1. CaNiAl₄ (Pmma): r²SCAN volume 17 A^3/atom
2. Rb₂Pd₂Hg (R3̄m): r2SCAN+rVV10 (remark: the magnetic order is undecided) maximum local magnetic moment 0.01 μB, saturation magnetization 0.01 T, absolute value of the spin polarization at E_F 3 %
3. Y₄TeS₃ (P6₃/mmc): r²SCAN net spin moment 0.0 μB per atom
4. bcc Ta: r²SCAN elongation ratio of the Wulff shape 1, equilibrium crystal shape (ECS) flatness 1, Wulff area fraction of the main facet family 55 %, weighted surface energy of the Wulff shape 2.66 J m-2, formation energy at a particle size of 5 nm 0.372 eV per atom, sphericity of the Wulff shape 0.97 [experimental value: mean surface energy 2.9 J/m² (bcc, value for 0 K)]
5. AgMg₁₅S₁₆ (I4/mmm): r2SCANh mass density 2.88 g/cm³, energy relative to competing phases 32 meV/atom
6. half-Heusler LiMgBi, neutral vacancy on the magnesium sublattice: r²SCAN change in total cell magnetization due to one vacancy 0.00 μB
7. Tl₂SnCl₆ (Fm3̄m): r2SCAN+rVV10 heat of formation -1.3 eV per atom
8. Y₃Sn₄ (Cmcm): r²SCAN volume 27 A^3/atom
9. Ag₄TeSe₅ (P1): r²SCAN r2SCAN electronic dielectric constant 10.17
10. NiAs-type RhTe: r2SCAN+rVV10 volume 20 A^3/atom [experimental value: volume 19.51 Å³/atom (diffraction)]
11. Zr₂Al₃C₄ (P6₃/mmc): r²SCAN elongation ratio of the Wulff shape 1, equilibrium crystal shape (ECS) flatness 1.16, weighted surface energy of the Wulff shape 2.067 J m-2, formation energy at a particle size of 5 nm -0.398 eV per atom
12. NpFe₄Al₈ (I4/mmm): r²SCAN volume 15 A^3/atom
13. ScInTe₃ (Fddd): r²SCAN mass density 5.61 g/cm³, energy relative to competing phases 95 meV/atom, cohesive energy of the solid 3.50 eV per atom
14. full-Heusler Fe2TaAl (Fm-3m): r²SCAN net spin moment 0.0 μB per atom
15. TlZrF₅ (P2₁/c): r²SCAN heat of formation -3.5 eV per atom
16. BaAg2O2 (I41/amd): r²SCAN volume 19 A^3/atom
17. SrTa₂O₆ (Pnma): r2SCANh volume 13 A^3/atom [experimental value: volume 13.12 Å³/atom (diffraction)]
18. BiSbTe (Pnma), neutral vacancy on the tellurium sublattice, Te-rich growth conditions: r2SCAN+rVV10 ΔE_f 1.5 eV
19. Gd₂Zr₂O₇ pyrochlore: r2SCAN+rVV10, without spin-orbit coupling, averaged at 300 K, over all directions direction-averaged hole mass 1.56 mₑ
20. MgZn2Te3 (Cc): HSE06+D3 net spin moment 0.0 μB per atom
21. KZr₅Te₁₀ (011̄) (P1̄): LDA work function Φ 3.5 eV
22. Rb₂ZrO₃ (120) (Pnma): r2SCAN+rVV10 specific surface energy 0.7 J m-2
23. CuGaTeSe (I2₁2₁2₁), copper-site vanadium: the study of a defect (r2SCAN+rVV10, against HSE06's band edges) defect formation energy at mid-gap under the most favorable growth conditions 1.41 eV
24. YAg3Te3 (R-3): r2SCAN+rVV10 calculated band gap 1.4 eV
25. zinc blende HgTe (100): RPBE (remark: relaxed again to a volume 11% larger than its try's) RPBE adsorption energy of COOH 1.00 eV, RPBE adsorption energy of HCOO 0.82 eV, DFT-RPBE adsorption energy of COOH relative to that of HCOO 0.176 eV
26. Ti₅VRh₆ (Immm), neutral vacancy on the rhodium sublattice, Rh-rich growth conditions: r²SCAN ΔE_f 2.7 eV
27. Ti6AlSn (P-6m2): r2SCAN+rVV10 mass density 5.25 g/cm³, energy relative to competing phases 19 meV/atom, cohesive energy of the solid 4.90 eV per atom, total density of states (TDOS) at E_F 0.66 per eV per atom
28. Zr₂Ge (I4/mcm): r²SCAN mass density 7.05 g/cm³, energy relative to competing phases -25 meV/atom, cohesive energy of the solid 5.89 eV per atom, total density of states (TDOS) at E_F 0.46 per eV per atom
29. CuNb₃O₈ (P2₁/c): r²SCAN mass density 5.63 g/cm³, energy relative to competing phases 18 meV/atom, cohesive energy of the solid 6.40 eV per atom
30. Tl2O3 (Ia-3), no spin: r²SCAN mass density 10.15 g/cm³, cohesive energy of the solid 3.29 eV per atom, total density of states (TDOS) at E_F 0.05 per eV per atom [experimental value: Tl2O3 (Ia-3): density 9.65 g/cm³ (288 to 298 K, brown form), cohesive energy 3.12 eV per atom (heats of formation)]
31. La₃YO₆ (R3̄): HSE06 calculated direct gap E_g^dir 5.39 eV, calculated band-gap energy (incl. SOC) 5.37 eV
32. Li₂NiSiO₄ (Pmn2₁), neutral vacancy on the nickel sublattice: r2SCAN+U change in total cell magnetization due to one vacancy 2 μB